Computed values

Experimentally, CdO (Fm-3m) has a mean surface energy of 0.5 J/m² (rough surface enthalpy from heat of dissolution of powder, heat of solution calorimetry). The (210) surface of CdO (space group Pm-3m) was studied in DFT-r2SCAN (remark: perhaps lowered by a distortion), where its surface energy equals 0.73 J/m2. the (150) Ti5Os surface (space group Cmmm, No. 65) was studied in DFT-r2SCAN, where its work function equals 3.67 eV. LaNi2Si2 (space group P4/nmm, No. 129) (spin-orbit: if heavy) was studied in linear response in r²SCAN, where its electron-phonon coupling λ equals 0.51. Rb2K12Se7 (space group P-6, No. 174) was studied in DFT-r2SCAN, where its net magnetic moment equals 0.00 μB/atom. NdCd12 (space group I4/mmm, No. 139) was studied in DFT-r2SCAN, where its volume equals 22.1 Å³/atom. NbVO5 (space group Pnma, No. 62) was studied in the Bethe-Salpeter equation (on r²SCAN's bands), where its binding energy of the lowest singlet exciton by the Bethe-Salpeter equation equals 0.500 eV, its height of the lowest singlet exciton above the lowest triplet equals 94.6 meV and its separation of the lowest singlet from the first that isn't dark equals 0.000 meV. Within r²SCAN+rVV10, the (10-2) LaSc3Te6 surface (space group P21/m, No. 11) (remark: perhaps lowered by a distortion) is found to have a surface energy of 0.62 J/m2. Within DFT-r2SCAN, wurtzite MgSe (space group P63mc) is found to have a volume of 26.2 Å³/atom. Within DFT-r2SCAN, ZrVGe (space group I4/mmm, No. 139) is found to have a largest atomic moment of 1.31 μB, a magnetisation of 0.00 T, a size of the spin polarisation at Fermi level of 0.00 % and a lead of parallel spins over the best other order of -50 meV per magnetic atom. Sr3Ag6Cd5 (space group Immm, No. 71) was studied in DFT-r2SCAN, where its highest vibration at Γ, without the longitudinal shift equals 151 cm⁻¹, its lowest optical vibration equals 37 cm⁻¹ and its frequency of Sr in step with its own copies equals 99 cm⁻¹. Mg2ZnS3 (space group Cmc21, No. 36) (temperature: 600, bands: hse06, carriers: electrons, doping: 19) was studied in phonons at Γ and the response to a field (r²SCAN+rVV10), where its static permittivity, as AMSET was given it equals 6.9 and its polar phonon's effective energy equals 49 meV. BaGeTeO6 (space group P312, No. 149) was studied in DFT-r2SCAN, where its lattice thermal conductivity in its best direction at 300 K by the Boltzmann equation in r2SCAN equals 10.01 W/(m K). Within an independent-particle absorption spectrum (r²SCAN, shifted to HSE06's gap), Nd2EuS4 (space group I-42d) (remark: 4f levels left out) is found to have a calculated height of the onset of absorption above the band gap of 0.08 eV, a birefringence at 589 nm of 0.222 and a refractive index at 589 nm of 3.28. Within r²SCAN, with independent particles, SrZnSi (space group P63/mmc, No. 194) is found to have a film's extinction coefficient k at 365 nm of 2.10 and a film's refractive index n at 365 nm of 2.92. Within BSE on r²SCAN, calcium acid pyrophosphate (space group C2/c, No. 15) is found to have a linear dichroism of the P K edge of 0.53 Mb and a depth of the P K edge's first peak under the conduction band by the Bethe-Salpeter equation of 1.7 eV. Ba2La2Cu2Ti2O11 (space group P4/mmm) was studied in DFT-r2SCAN, where its volume equals 12.9 Å³/atom. Y3Ge3Si2 (space group Fdd2) was studied in DFT-r2SCAN, where its bulk modulus equals 85 GPa. InZr4N3 (space group P63/mmc) was studied in r²SCAN with the coupling to phonons, where its Sommerfeld coefficient γ in r2SCAN, with any correction for spin-orbit coupling equals 6.81 mJ/(mol K²). Within linear response in r²SCAN, barium monosilicide (space group Cmcm, No. 63) is found to have an electron-phonon coupling λ of 0.16. Within DFT-r2SCAN, Zr5N2 (space group C2/m) is found to have a volume of 17.3 Å³/atom. Rh2Si (space group Pnma, No. 62) was studied in DFT-r2SCAN, where its shear modulus equals 80 GPa and its Young's modulus equals 217 GPa. Sc3Ir2In3 (space group P-62m) was studied in DFT-r2SCAN, where its formation energy equals -0.75 eV/atom. When NiSb2O6 (P42/mnm) is measured, the ordered moment is 1.6 μB (for Ni, 1.5 K, neutron powder diffraction). trirutile nickel antimonate was studied in r²SCAN+U, where its largest atomic moment equals 1.71 μB, its magnetisation equals 0.00 T and its lead of parallel spins over the best other order equals -6 meV per magnetic atom. Within r²SCAN+DMFT at 600 K with a fixed double counting, ZrMnFe (space group Amm2) is found to have a daylight transmittance of a metal's 10 nm film by DMFT of 15 %, a paramagnet's gap in DMFT's optics of 0.0 eV, a weight of the conductivity under 0.5 eV by DMFT, as a share of the bands' of 90 %, an absorption coefficient at 5000 nm by DMFT of 27.3 per μm, a reflectance at 5000 nm by DMFT of 83 % and a solar absorptance of a flat surface by DMFT of 33.4 %. Within DFT-HSE06, Al2TeS2 (space group I41md, No. 109) is found to have a formation energy of -1.01 eV/atom. Within DFT-r2SCAN, trinickel diarsenide (space group P-4m2, No. 115) is found to have a volume of 13.7 Å³/atom. Within r²SCAN+U, with HSE06's ε∞, Fe11O12 (space group P-1, No. 2) is found to have a static dielectric constant of 17.7. Within r²SCAN+U, Nd4Cu2O7 (space group C2/m) is found to have a formation energy of -2.96 eV/atom. BaSbO2Cl (space group Cmcm) was studied in r²SCAN+rVV10, where its shear modulus equals 25 GPa and its Young's modulus equals 65 GPa. Within DFT-r2SCAN, Li2ZnMnF6 (space group R3, No. 146) (temperature: 300) is found to have a share of the heat-carrying phonons' scattering that is by four-phonon collisions at 300 K by the Boltzmann equation in r2SCAN of 12.5 % and a free path beyond which half of the heat is carried at 300 K by the Boltzmann equation in r2SCAN of 12.4 nm. tin ditelluride (space group P-3m1, No. 164) was studied in vdW-DF3-opt2, where its volume equals 31.1 Å³/atom. the (001) Sc5CO5 surface (space group C2/m, No. 12) was studied in DFT-r2SCAN, where its surface energy equals 1.44 J/m2.